crystal, space group, system, method, remark, result, observed
L21 MnCo₂Sn, -, (111)-plane biaxial strain: +1%, r²SCAN, -, D(E) averaged from about 0.2 eV below to about 0.2 eV above EF 0.474 states/eV per atom; average Fermi velocity 4.585 10⁵ m/s; spin polarisation in the vicinity of the Fermi level 8.04 %; maximum local spin moment 3.491 μB; total energy per atom referenced to zero strain 2.997 meV/atom; avg. in-plane stress (+ = tension) 3.589 GPa, "unstrained MnCo2Sn (L2_1, Fm-3m): ordered moment = 4 μB (for Mn)"
Re₂VS₄Te₂, P3m1, -, optPBE-vdW, -, magnetic moment per atom 0.10 Bohr magnetons per atom, -
Ti2NbAl5, I4/mmm, +2.25% shear strain between [100] and [001], GGA-PBEsol, -, D(E) averaged from about 0.2 eV below to about 0.2 eV above EF 0.628 states/eV per atom; total energy per atom referenced to zero strain 2.763 meV/atom; τ 2.495 GPa, -
Mn5Fe2Co7, P4/mmm, -, MEAM (force field), without LO-TO splitting, highest-frequency Γ mode without LO–TO splitting 288 cm^-1, -
rubidium tribromoplumbate, R-3c, -, GGA-PBEsol, -, cell volume per atom 38.2 Å^3/atom, -
AuCu3-type YTl3, Pm-3m, on the lattice of UTl3, r²SCAN, -, computed energy gap 0.00 eV, "unstrained YTl3 (L1_2, Pm-3m): band gap = 0 eV (a metal, no gap)"
Pb₂OSe, P4/nmm, -, GGA-PBEsol, without LO-TO splitting, highest-frequency Γ mode without LO–TO splitting 412 cm^-1, -
ferroelectric lithium metatantalate, R3c, -, M11, -, computed minimum vertical band gap 11.00 eV, smallest direct gap = 4.9 eV (298 K)
HfTaTi₂O₈, C2/m, (001)-plane biaxial strain: +4.5%, CHGNet 0.3.0 (machine-learned potential), -, total energy per atom referenced to zero strain 30.21 meV/atom; avg. in-plane stress (+ = tension) 9.812 GPa, -
C₁₃H₁₂N₂O₂, P-1, 3 GPa, rVV10, -, lowest Γ-point phonon frequency excluding acoustic modes (imaginary reported as negative) 68.12 cm^-1, -
RuNi₂Ga, P4/mmm, fixed FeNi₂Ga cell, r²SCAN, doubtful, maximum local spin moment 0.915 μB, -
ScCo₂Ga, Cmcm, fixed ScPt₂Ga cell, HSE, -, computed energy gap 0.00 eV, -
Au₄MnGa, Cmmm, -, r²SCAN+rVV10, -, magnetic moment per atom 0.69 Bohr magnetons per atom, -
V₅MoSi₂, P-4m2, -, mBEEF, -, spectral reflectance at 589 nm 59.82 %; index of refraction at 589 nm 4.168; extinction coefficient at 589 nm 3.845; index of refraction at 193 nm 1.655; extinction coefficient at 193 nm 2.345, -
Zn₄TeSSe₂, Cm, -2.4% uniaxial strain parallel to [010], PET-OMat-S (machine-learned potential), -, total energy per atom referenced to zero strain 3.349 meV/atom; applied uniaxial stress (σ > 0 for tension) -1.846 GPa, -
C₆H₁₂AgN₂O₈, P-1, -, rVV10, -, cell volume per atom 9.2 Å^3/atom, -
Sc₃Co₂Ga, P4/mmm, NM calculation, WC, -, D(E) averaged from about 0.4 eV below to about 0.4 eV above EF 0.621 states/eV per atom, -
Ge₃NO₄F₃, R3, -, HSE, -, computed energy gap 2.83 eV, -
CoPtNi, P3m1, (11-20)-plane biaxial strain: -1.5%, GGA-PBEsol, -, perpendicular strain ε⊥ along the (11-20) normal 1.142 %, -
Ni₂Ge₃Si, Aem2, 4.5 GPa, r²SCAN, -, cell volume per atom 13.9 Å^3/atom, -
ScHfGa4, F-43m, -, PET-OMAD-S (machine-learned potential), -, G_VRH 66.33 GPa; E_Hill 162.0 GPa; elastic modulus C11 190.9 GPa; elastic modulus C12 49.71 GPa; elastic modulus C44 63.62 GPa; νH 0.221, -
Ca₂Hf₂S₃O₃, Fmm2, fixed Ca₂Ti₂S₃O₃ cell, r²SCAN, -, computed energy gap 2.60 eV, -
VNi₆Ge₆, P6/mmm, -, PBEsol+SOC, -, magnetic moment per atom 0.15 Bohr magnetons per atom, -
C₁₂H₁₄Cl₂P₂O₈, P-1, -, LDA, doubtful: it includes the strain energy of another functional's geometry, formation energy -0.14 eV atom⁻¹, -
cubic perovskite strontium titanium oxide, -, (111)-plane biaxial strain: -1.2%, optB88-vdW, -, total energy per atom referenced to zero strain 4.176 meV/atom; avg. in-plane stress (+ = tension) -4.648 GPa, -
Ga₂SnSi₃O₁₁, P1, -, MACE-MPA-0+D3(BJ) (machine-learned potential), -, G_VRH 27.92 GPa; E_Hill 70.52 GPa; νH 0.263, -
Cs2CuCl3Br, I4mm, -, r²SCAN+D3(BJ), -, cell volume per atom 30.5 Å^3/atom, -
kyanite (Al2SiO5), P-1, -, r²SCAN, -, conduction-band effective mass 0.42 m_0, -
Ga2Al3N5, Imm2, +6.75% shear strain between [001] and [100], GGA-PBEsol, -, computed energy gap 2.74 eV, "Al0.6Ga0.4N (alloy, wurtzite, P63mc): band gap = 4.72 eV (film, 295 K, optical transmission)"
C₇H₁₀NO₅P, P-1, -, PET-OMAD-S+D3(BJ) (machine-learned potential), -, lowest Γ-point phonon frequency excluding acoustic modes (imaginary reported as negative) 44.08 cm^-1, -
IrRhNiAg, Cmm2, -, PET-OMat-S (machine-learned potential), without LO-TO splitting, highest-frequency Γ mode without LO–TO splitting 257 cm^-1, -
Sc₂W₂BC₂, P1, (001)-plane biaxial strain: +1.6%, SevenNet-l3i5 (machine-learned potential), -, cell volume per atom 13.8 Å^3/atom, -